Simulation summary

Task: estimate the PBE+D3(BJ) result for WVS3Se (P3m1).
Answer: E_f -0.88 eV/atom

Task: estimate the DFT (PBE) result for CoIn2 (I4/mmm).
Answer: E_f 0.20 eV/atom

When CaTiO3 (Pnma) is measured, the volume is 11.18 Å³/atom (diffraction).
Task: estimate the rigid-ion Morse (force field) result for calcium titanium trioxide (P4mm) (remark: doubtful).
Answer: volume per atom 11.4 Å³/atom

Task: estimate the DFT (PBEsol) result for AuZn3 (R-3m) (cell parameters taken from AuAg3) (remark: doubtful).
Answer: electronic DOS in a window of about ±0.2 eV centered on the Fermi energy 0.321 states/eV per atom and avg. Fermi velocity vF 10.50 10⁵ m/s

Q: What does DFT-LDA give for VPbSSe3 (P3m1) (remark: doubtful: it includes the strain energy of another functional's geometry)?
A: The E_f is -0.27 eV/atom.

Task: estimate the GW (G0W0 from PBE) result for ZrPCl (P3m1) (biaxial ε∥ = +1.6%, (0001) plane).
Answer: calculated band-gap energy 2.46 eV

Task: estimate the CHGNet 0.3.0 (machine-learned potential) result for CrNbSe2O10 (P4) (remark: without LO-TO splitting).
Answer: ω_max(Γ) 755 cm^-1

Q: What does DFT-LDA give for ordered Ga0.25Al0.75As (Cm)?
A: The minimum optical phonon frequency ω_min at the Γ point (imaginary modes negative) is 63.08 cm^-1.

Task: estimate the DFT (PBEsol) result for molybdenum monoarsenide (P63/mmc).
Answer: volume per atom 15.9 Å³/atom

Task: estimate the DFT (PBE) result for TaW3N4 (Amm2).
Answer: calculated band-gap energy 0.00 eV

Q: What does MACE-MPA-0 (machine-learned potential) give for MgCdZnSe3 (P3m1)?
A: The bulk elastic modulus is 64 GPa.

Q: What does DFT (PBEsol) give for Ga2AlInO6 (R3) (at 4 GPa)?
A: The conduction-band effective mass is 0.26 m_e.

Q: What does DFT (PBE) give for CoIr (P63/mmc) (remark: not the ground state)?
A: The electronic DOS in a window of about ±0.2 eV centered on the Fermi energy is 1.412 states/eV per atom, the avg. Fermi velocity vF is 3.096 10⁵ m/s, the spin polarisation in the vicinity of the Fermi level is -13.73 %, the largest on-site spin moment is 1.528 Bohr magnetons, the polarization-averaged intraband plasma energy is 6.189 eV and the in-plane Drude plasma frequency is 6.380 eV.

When unstrained LiZnP (zincblende, F-43m) is measured, the static permittivity is 9.6.
Q: What does DFT (PBEsol) give for Nowotny–Juza lithium zinc phosphide (under uniaxial strain of +0.75% in the [110] direction)?
A: The static k value is 15.3.

Task: estimate the PW91 result for K2SbNbO6 (Fm-3m).
Answer: calculated lowest direct bandgap 2.384 eV

Q: What does PET-OMat-S (machine-learned potential) give for Ti2Ni2AlSb (R3m) (biaxial ε∥ = -0.8%, (0001) plane)?
A: The volume per atom is 16.4 Å³/atom.

In the lab, Tl (P63/mmc) shows a C11 of 40.8 GPa (hexagonal, single crystal, 298 K, adiabatic), a C12 of 35.4 GPa (alpha, hcp, single crystal, 295 K, adiabatic), a C13 of 28.96 GPa (alpha, hcp, single crystal, 295 K, adiabatic), a C33 of 52.8 GPa (hexagonal, single crystal, 298 K, adiabatic) and a C44 of 7.3 GPa (hcp, 300 K).
Q: What does SevenNet-0 (machine-learned potential) give for elemental thallium (P63/mmc)?
A: The elastic modulus C11 is 19.87 GPa, the elastic modulus C12 is 29.05 GPa, the elastic modulus C13 is 21.04 GPa, the elastic modulus C33 is 27.56 GPa and the elastic modulus C44 is -0.55 GPa.

Task: estimate the DFT (PBE) result for MnFe2Co8Ni (Cmm2).
Answer: E_f 0.04 eV/atom

Q: What does DFT (PBE) give for PtIr3Ge4 (Pm)?
A: The calculated band-gap energy is 0.00 eV.

Experimentally, Al0.5Ga0.5N (alloy, P63mc) has an electronic permittivity of 4.4 (film, in the basal plane, infrared ellipsometry).
Q: What does DFT (PBE) give for AlGaN2 (P3m1) (-1.5% uniaxial strain along [1-100])?
A: The minimum optical phonon frequency ω_min at the Γ point (imaginary modes negative) is 179.5 cm^-1, the average electronic part of the relative permittivity is 5.169 and the directionally averaged long-wavelength refractive index is 2.274.

Q: What does SevenNet-0 (machine-learned potential) give for Ta2NbN3 (P3) (uniaxial [11-20] strain of -2.4%, laterally clamped)?
A: The elastic strain energy is 7.393 meV per atom and the tension-positive uniaxial stress is -8.608 GPa.

Task: estimate the DFT (PBEsol) result for BeZn3Te4 (P3m1).
Answer: volume per atom 26.5 Å³/atom

Q: What does PBE+D3 give for ordered Mg0.5Zn0.5Se (Cmmm)?
A: The volume per atom is 25.9 Å³/atom.

Q: What does DFT-LDA give for GeSi6C7 (R3m) (P = 6 GPa)?
A: The electronic DOS in a window of about ±0.4 eV centered on the Fermi energy is 0.210 states/eV per atom.

Q: What does MACE-MPA-0 (machine-learned potential) give for ordered Hf0.4Zr0.6N (I4/mmm)?
A: The E_f is -1.77 eV/atom.

Q: What does DFT-LDA give for SnSb2O6 (R3) (under uniaxial strain of +1.5% in the [11-20] direction)?
A: The volume per atom is 14.6 Å³/atom.

Task: estimate the rev-vdW-DF2 result for SnZnTe2 (P-6m2).
Answer: volume per atom 36.9 Å³/atom

Q: What does rev-vdW-DF2 give for GeSb2S2Te2 (R-3m)?
A: The a-axis length is 4.066 angstrom, the c lattice constant is 37.87 angstrom, the density ρ is 5.840 g/cm^3 and the mean distance to the closest neighbouring atom is 2.861 angstrom.

Task: estimate the DFT (PBEsol) result for Cu3Sb (Pmmn) (on the lattice of Ni3Sb).
Answer: electronic DOS in a window of about ±0.2 eV centered on the Fermi energy 0.152 states/eV per atom

Task: estimate the DFT-LDA result for Pb2AlNbO6 (Pmm2) (biaxial ε∥ = -1.5%, (001) plane).
Answer: distance from Al to its farthest first-shell neighbor 2.060 angstrom and lattice strain Δd/d0 of the (001) planes 1.488 %

Task: estimate the PET-OMat-S (machine-learned potential) result for TiCrN2 (P-3m1).
Answer: volume per atom 9.2 Å³/atom

Q: What does DFT-LDA give for YFe2Si2 (I4/mmm) (biaxial ε∥ = +1%, (001) plane)?
A: The calculated band-gap energy is 0.00 eV.